Nb<sub>2</sub>Pd (P4/nmm) was studied in DFT (r2SCAN), where its cell parameter a equals 3.303 Å, its lattice constant c equals 9.350 Å, its ρ<sub>calc</sub> equals 9.516 g/cc and its mean nearest-neighbour distance equals 2.752 Å.
Within PET-OMat-S (machine-learned potential), Li<sub>2</sub>CdSiTe<sub>4</sub> (I-42m) (-1.5% [001] uniaxial strain) is found to have an energy relative to the unstrained structure of 0.592 meV atom⁻¹ and a σ<sub>uniaxial</sub> (tensile > 0) of -0.404 GPa.
Within v2-sregTM, YHfSb (P4/nmm) is found to have a calculated electronic band gap of 0.00 eV.
Within DFT (r2SCAN), paramontroseite vanadium(IV) oxide (Pnma) (-2% [001] uniaxial strain) is found to have a magnetic moment per atom of 0.33 μB/atom.
As measured, unstrained VPt3 (I4/mmm) has a saturation moment per atom of 0.025 μB (4.2 K, high-field magnetization to 150 kOe). TiAl3-type VPt<sub>3</sub> (-1% [001] uniaxial strain) was studied in TM, where its magnetic moment per atom equals 0.18 μB/atom.
TiRuSi (Pnma) (+2% uniaxial deformation along [010], cell otherwise fixed) was studied in mBEEF (remark: doubtful: the average over energy may be far from the value at the Fermi level itself, and can even change the other way), where its density of states within about 0.4 eV of the Fermi energy equals 0.428 states/eV per atom.
Within DFT (LDA), SnBiTe<sub>3</sub> (P2<sub>1</sub>/m) (remark: doubtful) is found to have a density of states within about 0.2 eV of the Fermi energy of 0.523 states/eV per atom.
Within MACE-MPA-0 (machine-learned potential), NaLi<sub>2</sub>YP<sub>2</sub> (P-3m1) is found to have a shear modulus (VRH average) of 42.33 GPa, a Hill-averaged Young's modulus of 99.90 GPa, an elastic tensor component C<sub>11</sub> of 129.6 GPa, an elastic tensor component C<sub>12</sub> of 32.32 GPa, an elastic tensor component C<sub>13</sub> of 25.95 GPa and an elastic tensor component C<sub>33</sub> of 66.18 GPa.
Within AM05, Ag5NiSn2 (R3m) is found to have a density of states within about 0.2 eV of the Fermi energy of 0.356 states/eV per atom.
Within DFT (r2SCAN), MnCo2Ge (Fm-3m) (-3% biaxial strain in the (001) plane) is found to have a mean in-plane normal stress in the tension-positive convention of -8.921 GPa.
HfTi<sub>3</sub>Si<sub>4</sub> (Pmmm) (-2% [100] uniaxial strain) was studied in PET-MAD-S 1.6 (machine-learned potential), where its average volume per atom equals 15.1 Å³/atom.
Measurements on FePd3 (Cu3Au type, Pm-3m) find a saturation moment per atom of 1.06 μB (300 K). L12 FePd3 (Pm-3m) (spins ferromagnetic) was studied in MS1, where its magnetic moment per atom equals 1.12 μB/atom.